Simulation summary

[PET-OMAD-S (machine-learned potential)] Ca₄SSe₃ in P4/mmm: lattice thermal conductivity at 300 K, averaged over x, y and z = 11.34 W m⁻¹ K⁻¹, lattice thermal conductivity perpendicular to the c axis at 300 K = 12.22 W m⁻¹ K⁻¹, phonon thermal conductivity along the c-axis at 300 K = 9.576 W m⁻¹ K⁻¹, orientation-averaged phonon thermal conductivity at 300 K for isotopically pure material = 11.91 W m⁻¹ K⁻¹
[PET-OMAD-S (machine-learned potential)] CsYZnSe₃ in Cmcm: lattice thermal conductivity at 300 K, averaged over x, y and z = 1.204 W m⁻¹ K⁻¹, orientation-averaged phonon thermal conductivity at 300 K for isotopically pure material = 1.214 W m⁻¹ K⁻¹
[PET-OMAD-S (machine-learned potential)] AlB₂N₃ in P6₃mc, under 4 GPa: lattice thermal conductivity at 300 K, averaged over x, y and z = 111.6 W m⁻¹ K⁻¹, lattice thermal conductivity perpendicular to the c axis at 300 K = 131.2 W m⁻¹ K⁻¹, phonon thermal conductivity along the c-axis at 300 K = 72.53 W m⁻¹ K⁻¹, orientation-averaged phonon thermal conductivity at 300 K for isotopically pure material = 118.8 W m⁻¹ K⁻¹
[PET-OMAD-S (machine-learned potential)] tetragonal zircon bismuth orthovanadate: lattice thermal conductivity at 300 K, averaged over x, y and z = 2.260 W m⁻¹ K⁻¹, lattice thermal conductivity perpendicular to the c axis at 300 K = 1.721 W m⁻¹ K⁻¹, phonon thermal conductivity along the c-axis at 300 K = 3.336 W m⁻¹ K⁻¹, orientation-averaged phonon thermal conductivity at 300 K for isotopically pure material = 2.261 W m⁻¹ K⁻¹; vs observed: BiVO4 (C2/c): thermal conductivity 1.74 W/(m K) (polycrystal, 96% dense, 295 K, laser flash diffusivity with DSC heat capacity)
[PET-OMAD-S (machine-learned potential)] BaMg2O3 in Immm, at 4 GPa: lattice thermal conductivity at 300 K, averaged over x, y and z = 10.01 W m⁻¹ K⁻¹, orientation-averaged phonon thermal conductivity at 300 K for isotopically pure material = 10.23 W m⁻¹ K⁻¹
[r²SCAN] BeTe (beryllium telluride) in F4̄3m: lattice thermal conductivity at 300 K, averaged over x, y and z = 78.79 W m⁻¹ K⁻¹, orientation-averaged phonon thermal conductivity at 300 K for isotopically pure material = 159.1 W m⁻¹ K⁻¹
[PET-MAD-S 1.6+D3(BJ) (machine-learned potential)] AlTe (aluminium monotelluride) in R3m, under 2 GPa: lattice thermal conductivity at 300 K, averaged over x, y and z = 13.60 W m⁻¹ K⁻¹, lattice thermal conductivity perpendicular to the c axis at 300 K = 18.78 W m⁻¹ K⁻¹, phonon thermal conductivity along the c-axis at 300 K = 3.249 W m⁻¹ K⁻¹, orientation-averaged phonon thermal conductivity at 300 K for isotopically pure material = 15.15 W m⁻¹ K⁻¹
[PET-OMat-S (machine-learned potential)] Ga₂AlBP₄ in P3m1: lattice thermal conductivity at 300 K, averaged over x, y and z = 16.00 W m⁻¹ K⁻¹, lattice thermal conductivity perpendicular to the c axis at 300 K = 16.59 W m⁻¹ K⁻¹, phonon thermal conductivity along the c-axis at 300 K = 14.83 W m⁻¹ K⁻¹, orientation-averaged phonon thermal conductivity at 300 K for isotopically pure material = 16.33 W m⁻¹ K⁻¹
[r²SCAN] BaMgTe₂ in Pnma: lattice thermal conductivity at 300 K, averaged over x, y and z = 1.329 W m⁻¹ K⁻¹, orientation-averaged phonon thermal conductivity at 300 K for isotopically pure material = 1.355 W m⁻¹ K⁻¹
[PET-MAD-S 1.6 (machine-learned potential)] NiAs-type barium monoxide, starting from the P63/mmc structure: lattice thermal conductivity at 300 K, averaged over x, y and z = 3.666 W m⁻¹ K⁻¹, lattice thermal conductivity perpendicular to the c axis at 300 K = 3.449 W m⁻¹ K⁻¹, phonon thermal conductivity along the c-axis at 300 K = 4.100 W m⁻¹ K⁻¹, orientation-averaged phonon thermal conductivity at 300 K for isotopically pure material = 3.671 W m⁻¹ K⁻¹; vs observed: BaO (Fm-3m): thermal conductivity 3 W/(m K) (300 K, experimental value quoted from Landolt-Börnstein), thermal conductivity 3 W/(m K) (ceramic, 298 K)
[r²SCAN] Mg₂SiO₄ (dimagnesium silicate) in P3̄m1: lattice thermal conductivity at 300 K, averaged over x, y and z = 9.498 W m⁻¹ K⁻¹, lattice thermal conductivity perpendicular to the c axis at 300 K = 6.561 W m⁻¹ K⁻¹, phonon thermal conductivity along the c-axis at 300 K = 15.37 W m⁻¹ K⁻¹, orientation-averaged phonon thermal conductivity at 300 K for isotopically pure material = 9.690 W m⁻¹ K⁻¹; vs observed: Mg2SiO4 (forsterite, Pnma): thermal conductivity 3.3 W/(m K) (ceramic), thermal conductivity 5.13 W/(m K) (295 K), thermal conductivity 5.573 W/(m K)
[PET-OMat-S (machine-learned potential)] GaAl₂N₃ in P6₃mc: lattice thermal conductivity at 300 K, averaged over x, y and z = 136.1 W m⁻¹ K⁻¹, lattice thermal conductivity perpendicular to the c axis at 300 K = 158.7 W m⁻¹ K⁻¹, phonon thermal conductivity along the c-axis at 300 K = 90.95 W m⁻¹ K⁻¹, orientation-averaged phonon thermal conductivity at 300 K for isotopically pure material = 142.8 W m⁻¹ K⁻¹
[PET-MAD-S 1.6 (machine-learned potential)] Al₃AsSb₂ in P3m1, (0001)-plane biaxial strain: -2.4%: lattice thermal conductivity at 300 K, averaged over x, y and z = 30.93 W m⁻¹ K⁻¹, lattice thermal conductivity perpendicular to the c axis at 300 K = 32.67 W m⁻¹ K⁻¹, phonon thermal conductivity along the c-axis at 300 K = 27.46 W m⁻¹ K⁻¹, orientation-averaged phonon thermal conductivity at 300 K for isotopically pure material = 31.40 W m⁻¹ K⁻¹
[r²SCAN] fluorite-type strontium dichloride in Fm3̄m: lattice thermal conductivity at 300 K, averaged over x, y and z = 2.915 W m⁻¹ K⁻¹, orientation-averaged phonon thermal conductivity at 300 K for isotopically pure material = 2.938 W m⁻¹ K⁻¹; vs observed: thermal conductivity 2.2074 W/(m K) (ceramic, 299.01 K, hot pressed with 3 vol% TiO2, corrected for TiO2 and radiation, radial heat flow)
[PET-OMat-S (machine-learned potential)] B3 aluminium arsenide, (001)-plane biaxial strain: -0.75%: lattice thermal conductivity at 300 K, averaged over x, y and z = 73.44 W m⁻¹ K⁻¹, lattice thermal conductivity perpendicular to the c axis at 300 K = 72.39 W m⁻¹ K⁻¹, phonon thermal conductivity along the c-axis at 300 K = 75.55 W m⁻¹ K⁻¹, orientation-averaged phonon thermal conductivity at 300 K for isotopically pure material = 73.44 W m⁻¹ K⁻¹; vs observed: unstrained AlAs (F-43m): thermal conductivity 0.91 W/(cm K); unstrained AlAs (sphalerite, F-43m): thermal conductivity 84 W/(m K) (300 K); unstrained AlAs (zincblende, F-43m): thermal conductivity 91 W/(m K) (298 K)
[PET-MAD-S 1.6 (machine-learned potential)] scheelite-type BaMoO4 in I41/a: lattice thermal conductivity at 300 K, averaged over x, y and z = 2.487 W m⁻¹ K⁻¹, lattice thermal conductivity perpendicular to the c axis at 300 K = 2.704 W m⁻¹ K⁻¹, phonon thermal conductivity along the c-axis at 300 K = 2.054 W m⁻¹ K⁻¹, orientation-averaged phonon thermal conductivity at 300 K for isotopically pure material = 2.507 W m⁻¹ K⁻¹
[PET-OMat-S+D3(BJ) (machine-learned potential)] InAl₄N₅ in R3̄m, (0001)-plane biaxial strain: -1.6%: lattice thermal conductivity at 300 K, averaged over x, y and z = 20.95 W m⁻¹ K⁻¹, lattice thermal conductivity perpendicular to the c axis at 300 K = 24.24 W m⁻¹ K⁻¹, phonon thermal conductivity along the c-axis at 300 K = 14.38 W m⁻¹ K⁻¹, orientation-averaged phonon thermal conductivity at 300 K for isotopically pure material = 20.97 W m⁻¹ K⁻¹
[PET-OMat-S (machine-learned potential)] spinel Ge₂SiN₄: lattice thermal conductivity at 300 K, averaged over x, y and z = 41.38 W m⁻¹ K⁻¹, orientation-averaged phonon thermal conductivity at 300 K for isotopically pure material = 44.21 W m⁻¹ K⁻¹
[r²SCAN] BaCaS₂ in R3̄m (remark: doubtful): lattice thermal conductivity at 300 K, averaged over x, y and z = 4.426 W m⁻¹ K⁻¹, lattice thermal conductivity perpendicular to the c axis at 300 K = 4.617 W m⁻¹ K⁻¹, phonon thermal conductivity along the c-axis at 300 K = 4.046 W m⁻¹ K⁻¹, orientation-averaged phonon thermal conductivity at 300 K for isotopically pure material = 4.479 W m⁻¹ K⁻¹
[PET-OMat-S (machine-learned potential)] B₂AsP in R3m, (4+4) SL: lattice thermal conductivity at 300 K, averaged over x, y and z = 253.7 W m⁻¹ K⁻¹, lattice thermal conductivity perpendicular to the c axis at 300 K = 337.7 W m⁻¹ K⁻¹, phonon thermal conductivity along the c-axis at 300 K = 85.67 W m⁻¹ K⁻¹, orientation-averaged phonon thermal conductivity at 300 K for isotopically pure material = 272.8 W m⁻¹ K⁻¹
[PET-OMAD-S (machine-learned potential)] Mg₂SSe in R3̄m, under 2.5 GPa: lattice thermal conductivity at 300 K, averaged over x, y and z = 6.959 W m⁻¹ K⁻¹, lattice thermal conductivity perpendicular to the c axis at 300 K = 6.706 W m⁻¹ K⁻¹, phonon thermal conductivity along the c-axis at 300 K = 7.465 W m⁻¹ K⁻¹, orientation-averaged phonon thermal conductivity at 300 K for isotopically pure material = 7.209 W m⁻¹ K⁻¹
[r²SCAN] Cd₂Hg₂SeTe₃ in P3m1 (remark: doubtful): lattice thermal conductivity at 300 K, averaged over x, y and z = 0.873 W m⁻¹ K⁻¹, phonon thermal conductivity along the c-axis at 300 K = 0.732 W m⁻¹ K⁻¹, orientation-averaged phonon thermal conductivity at 300 K for isotopically pure material = 0.877 W m⁻¹ K⁻¹
[PET-MAD-S 1.6 (machine-learned potential)] In3GaBi4 in P-43m (remark: metallic, and in good metals electrons carry most of the heat; the lattice part leaves out scattering by electrons, so may be too high): lattice thermal conductivity at 300 K, averaged over x, y and z = 8.064 W m⁻¹ K⁻¹, orientation-averaged phonon thermal conductivity at 300 K for isotopically pure material = 8.072 W m⁻¹ K⁻¹
[r²SCAN] LiIn₂AsS₂ in I4̄m2: lattice thermal conductivity at 300 K, averaged over x, y and z = 12.08 W m⁻¹ K⁻¹, lattice thermal conductivity perpendicular to the c axis at 300 K = 15.09 W m⁻¹ K⁻¹, orientation-averaged phonon thermal conductivity at 300 K for isotopically pure material = 12.14 W m⁻¹ K⁻¹